{"compound": "Ir2La6NiRh", "space_group": "R3", "method": "r²SCAN", "absorptive part of the interband relative permittivity at 0.5 eV": 53, "absorptive part of the interband relative permittivity at 0.75 eV": 38, "absorptive part of the interband relative permittivity at 1 eV": 35, "absorptive part of the interband relative permittivity at 1.25 eV": 28, "absorptive part of the interband relative permittivity at 1.5 eV": 21, "absorptive part of the interband relative permittivity at 2 eV": 16}
{"compound": "CsLiSrCl4", "space_group": "P21/m", "method": "r2SCAN+rVV10", "electron m* (∥ b) [m_e]": 0.41, "electron effective mass along c [m_e]": 0.45, "electron effective mass perpendicular to the bc plane [m_e]": 0.55}
{"compound": "BiFeSe", "space_group": "Pbca", "method": "r²SCAN", "occupation n_3d per Fe atom": 6.6, "iron 3d band centre (filled states only, Fermi level at zero) [eV]": -3.09, "occupation n_6s per Bi atom": 1.9, "bismuth 6s band centre (filled states only, Fermi level at zero) [eV]": -11.17, "occupation n_6p per Bi atom": 3.2, "bismuth 6p band centre (filled states only, Fermi level at zero) [eV]": -3.21}
{"compound": "Al4Ir3La2Pd", "space_group": "P-4m2", "method": "r²SCAN", "λ_dip (reflectance) [nm]": 570, "reflectance at the dip [%]": 49}
{"compound": "Ba2Cl8MnTl", "space_group": "P-1", "method": "r2SCAN+U+rVV10 shifted to the HSE06 gap", "refractive index at 589 nm in a direction 43° from the a axis": 1.87, "refractive index at 589 nm in a direction 47° from the a axis": 2.12, "n at 589 nm along the indicatrix axis 44° from the crystallographic c axis": 2.16}
{"compound": "SrRh2GaSn", "space_group": "P4/nmm", "method": "r²SCAN", "Bader volume averaged over Sr sites [Å3]": 18.3, "Bader volume averaged over Rh sites [Å3]": 23.1, "Bader volume averaged over Ga sites [Å3]": 16.3, "Bader volume averaged over Sn sites [Å3]": 22.2}
{"compound": "CsGaSe2-mC64", "method": "r2SCAN+rVV10", "atomic volume [Å3/atom]": 31.5}
{"compound": "potassium aluminum sulfate", "space_group": "C2/m", "method": "r²SCAN", "atomic volume [Å3/atom]": 13.0, "observed": "KAl(SO4)2 (P321): volume = 12.72 Å³/atom (diffraction)"}